Simulation summary

According to GFN1-xTB (tight binding), monoclinic GaAl2PAs2 (C2/m, monoclinic) has a volume of 17.4 Å³/atom.

At the PBEsol level, ZrPd2Sn (Fm-3m) shows a volume of 17.5 Å³/atom.

According to PET-OMAD-S (machine-learned potential), orthorhombic Ca3Mg5C16 (Fmmm, orthorhombic) has a volume of 14.3 Å³/atom.

At the GAM level, monoclinic ordered BeSiAs1.5P0.5 (C2, monoclinic) shows a volume of 18.8 Å³/atom.

According to SevenNet-0 (machine-learned potential), monoclinic Pd3Te4 (C2/m, monoclinic) has a volume of 24.1 Å³/atom.

According to MACE-MPA-0 (machine-learned potential), tetragonal NbMo4 (I4/m, tetragonal) has a volume of 16.2 Å³/atom.

According to PBEsol, Sc2Al3Ge2 (C2/m) has a volume of 17.4 Å³/atom.

According to HSE06, wurtzite-stannite Cu2CdGeSe4 has a volume of 23.4 Å³/atom.

According to PBEsol, tetragonal Rh6CoNiAl8 (I4/mmm, tetragonal) has a volume of 12.7 Å³/atom.

At the MS0 level, monoclinic Y3Sc2GaSe6 (Cm, monoclinic) shows a volume of 23.2 Å³/atom.

According to PET-OMat-S (machine-learned potential), cubic PuRh3 (Pm-3m, cubic) has a volume of 16.4 Å³/atom. In experiments on it, the volume is 16.11 Å³/atom (diffraction).

According to PBEsol, orthorhombic Zr2ScRhCu2Al3 (Amm2, orthorhombic) has a volume of 16.5 Å³/atom.